formula & method & remark & result & experiment \\
\hline
C49 zirconium disilicide & r2SCAN+rVV10 & - & bulk modulus B 133 GPa & - \\
zinc aluminate spinel & GGA-PBE & of the electrons alone, at long wavelengths & RI 1.87; refractive index anisotropy (Δn) 0.000 & refractive index = 1.805 (at 589 nm) \\